First-principles data

LaPtBiO₆ (P312)
functional: r2SCAN meta-GGA
volume: 14.6 Å³/atom

Cs₃Rb₃ZnHg₂Te₃ (Imm2)
functional: PET-OMat-S (machine-learned potential)
volume: 44.5 Å³/atom

CLYC (Cs₂LiYCl₆)
functional: r2SCAN meta-GGA
volume: 28.7 Å³/atom
experiment: volume = 28.82 Å³/atom (diffraction)

alpha-Ga₂O₃ (R-3c)
functional: r2SCANh
volume: 9.5 Å³/atom
experiment: Ga2O3 (C2/m): volume = 10.44 Å³/atom (273 K, diffraction)

MgI₂ (R-3m)
functional: rev-vdW-DF2
volume: 34.3 Å³/atom
experiment: MgI2 (P-3m1): volume = 34.18 Å³/atom (150 K, diffraction)

wolframite InTaO₄ (P2/c)
functional: HSE06 hybrid DFT
volume: 12.1 Å³/atom
experiment: volume = 11.98 Å³/atom (diffraction)

AsTe₃ (P4/mmm)
functional: r2SCAN meta-GGA
volume: 29.2 Å³/atom

Ag₂ZnPbTe₄ (I-4)
functional: DFT (PBEsol)
volume: 31.9 Å³/atom

Si7C (Cm)
functional: SevenNet-0 (machine-learned potential)
volume: 17.5 Å³/atom

HgPbTe₂ (P-4m2)
functional: r2SCAN meta-GGA
volume: 41.6 Å³/atom

Mg₂GeO₄ (P-3m1)
functional: SevenNet-l3i5 (machine-learned potential)
volume: 11.4 Å³/atom
experiment: Mg2GeO4 (Fd-3m): volume = 10.01 Å³/atom (diffraction)

Zr₂RuIn (P4/mmm)
functional: PET-OMat-S (machine-learned potential)
volume: 20.2 Å³/atom

RbNaBe₂P₂ (P4mm)
functional: PET-MAD-S 1.6 (machine-learned potential)
volume: 20.4 Å³/atom

BiAlSb₂S₆ (R3m)
functional: rVV10
volume: 23.9 Å³/atom

Cd₂ZnS₂Te (Imm2)
functional: r2SCAN+D4
volume: 26.0 Å³/atom

2H-WS₂, -0.75% biaxial strain in the (0001) plane
functional: DFT-LDA
volume: 16.9 Å³/atom
experiment: unstrained WS2 (P63/mmc): volume = 17.68 Å³/atom (diffraction)

GeSiC (P3m1), at 6 GPa
functional: DFT-LDA
volume: 12.9 Å³/atom

cubic perovskite LiTaO₃
functional: SOGGA
volume: 12.1 Å³/atom
experiment: LiTaO3 (R3c): volume = 10.56 Å³/atom (diffraction)

Lu₃AgGa₂ (P4/mmm)
functional: r2SCAN+D3(BJ)
volume: 20.9 Å³/atom

CdHgSeTe (Pm), +0.8% uniaxial strain along [001]
functional: N12
volume: 32.1 Å³/atom

WRhCu₄ (F-43m)
functional: HISS
volume: 12.2 Å³/atom

KNaHOCl (Pm)
functional: DFT (PBEsol)
volume: 17.8 Å³/atom

Nb₃W₅ (Pmm2)
functional: r2SCAN meta-GGA
volume: 16.9 Å³/atom

In₅GaAs₆ (P31m)
functional: PET-OMat-S (machine-learned potential)
volume: 28.6 Å³/atom